Computed values

DFT-PBEsol run on In3GaSbP3 (space group R3m) finished: average volume per atom = 26 Å3/atom
PET-OMat-S (machine-learned potential) run on α-Sn finished: average volume per atom = 37 Å3/atom [expt.: volume = 34.19 Å³/atom (diffraction)]
PET-OMat-S (machine-learned potential) run on Co2NiSi6 (space group I4/mmm) finished: average volume per atom = 13 Å3/atom
Stillinger-Weber (force field) run on Cd2SeS (space group P-4m2) finished: average volume per atom = 26 Å3/atom